C20H19NO4 (P-1): calculated and measured properties

### Volume
| source | value | notes |
|---|---|---|
| rVV10 | 9.341 Å³/atom | calculated |
| PET-OMAD-S+D3(BJ) (machine-learned potential) | 9.162 Å³/atom | calculated |
| lab | 9.79 Å³/atom | 173 K, diffraction |